First-principles data

Within r²SCAN, Cr2Pd2C(10-11) surface in R-3m, No. 166 (7.2-Å-thick slab) (remark: doubtful: the reference from which the result counts may be unsound) is found to have a surface energy per unit area of 1.39 J/m².

Within GGA-PBEsol, Sn substituting for Si in ε-FeSi-type nickel monosilicide (12.5% Sn substitution) is found to have an average DOS within approximately ±0.4 eV of the Fermi level of 0.379 states/eV per atom.

Experiment gives bulk RuSb (Pnma) a band gap of 0 eV (a metal, no gap). Within OFR2, RuSb(0 1 0) surface in Pnma, No. 62 (9.5-Å-thick slab) is found to have a calculated band-gap energy of 0.00 eV.

Te substituting for S (next to 2 Sn and 1 Ti) in a sheet of TiSn3S2Se6 (12.5% Te substitution) was studied in AM05, where its EA equals 5.80 eV.

Sr substituting for La (site 1 of 2) in CaLa2Ir in R3m, No. 160 (1/14 substitution) was studied in r²SCAN, where its a-axis length equals 4.198 Å, its c-axis lattice parameter equals 29.95 Å, its doped-site bond distance d_avg, averaged over the 3 nearest neighbours equals 3.047 Å and its ΔV_atom/V_atom equals 0.411 %.

Cd substituting for Co in Co3Si in P63/mmc, No. 194 (1/18 substitution) was studied in HSE06, where its average DOS within approximately ±0.4 eV of the Fermi level equals 0.427 states/eV per atom.

When bulk BaCrO4 (Pnma) is measured, the band gap is 2.6 eV. The (1 0 0) facet of BaCrO4 (barium chromate(VI)) in I41/amd, No. 141 (11.7-Å-thick slab) was studied in r²SCAN, where its calculated band-gap energy equals 2.66 eV.

Within GGA-PBEsol, S substituting for O (site 2 of 2) in a sheet of CoSb2O3Br2 (1/12 substitution) (remark: not the ground state) is found to have a total spin magnetic moment of the cell of 12 μ_B and a largest on-site spin moment of 2.387 μ_B.

Within N12-SX, KIrSe2(11-20) surface in R-3m, No. 166 (7.7-Å-thick slab) is found to have an EA of 2.63 eV.

Within r²SCAN, a neutral Se vacancy (next to 2 Mg and 4 Pb) in MgPbSe2 in P-1 (32-atom cell, from the pure elements) is found to have an energy of formation of 2.72 eV.

YScIn4N6 in C2/m, No. 12 was studied in PET-MAD-S 1.6 (machine-learned potential), where its bulk modulus equals 171 GPa.

Within SCAN+rVV10, CsKPdH4(1 0 0) surface in I-4m2, No. 119 (15.2-Å-thick slab) is found to have an EA of 1.82 eV.

Within r²SCAN+D4, CaCu4In8 in C2/m, No. 12 is found to have an average DOS within approximately ±0.4 eV of the Fermi level of 0.304 states/eV per atom.

Within HSE06, Cd5SSeTe3 in Cm, No. 8 is found to have a mean atomic volume of 31.8 Å^3/atom.

A (10-10) film of WRu5 (approximately 8 Å in thickness, {11-20}-oriented in the parent hexagonal frame, copper in place of the outermost ruthenium) was studied in r²SCAN, where its E_vac − E_F equals 4.97 eV.

Within GGA-PBEsol, vanadium substituting for Pd in MoSi2-type Ti2Pd (1/9 substitution) is found to have a substitution energy E_sub of 1.70 eV.

A neutral H interstitial in V6WMo in Amm2 (32-atom cell, from the pure elements) was studied in SOGGA (remark: doubtful: it includes the strain energy of another functional's geometry), where its energy of formation equals -0.41 eV.

Within HSE06, Ni substituting for Mg in MgCN2 in R-3m (1 in 16) is found to have a calculated largest energy gap near the Fermi level of 4.171 eV, a calculated energy gap between occupied and unoccupied states of 4.171 eV, a total spin magnetic moment of the cell of 2 μ_B and a largest on-site spin moment of 1.699 μ_B.

Within HISS, Hf2PdCu2(1 0 1) surface in P4/mbm, No. 127 (12.3-Å-thick slab) (remark: doubtful: it includes the strain energy of another functional's geometry) is found to have a surface energy per unit area of 1.90 J/m².

The neutral Mg vacancy in D019 Mg3Y in P63/mmc, No. 194 (simulation box of 24 atoms) was studied in v2-sregTM, where its average DOS within approximately ±0.4 eV of the Fermi level equals 0.797 states/eV per atom.

Within PET-OMAD-S (machine-learned potential), Ag substituting for Cu (site 1 of 2) in SrCu3 in R-3m, No. 166 (1/24 substitution) is found to have a substitution energy E_sub of 0.06 eV.

CePd2Si2(1 0 0) surface in I4/mmm, No. 139 (4.1-Å-thick slab) was studied in HISS, where its average DOS within approximately ±0.2 eV of the Fermi level equals 0.534 states/eV per atom, its spin polarization near the Fermi level equals -13.21 % and its largest on-site spin moment equals 0.996 μ_B.

Within HSE06, neutral antisite Na on the Mo sublattice in NaMoCl6 in R-3, No. 148 (simulation box of 32 atoms) is found to have a total spin magnetic moment of the cell of 1 μ_B and a largest on-site spin moment of 0.513 μ_B.

Within GGA-PBEsol, Mg substituting for Ge in half-Heusler TiPtGe in F-43m (1 in 8) is found to have a substitution energy E_sub of 1.94 eV.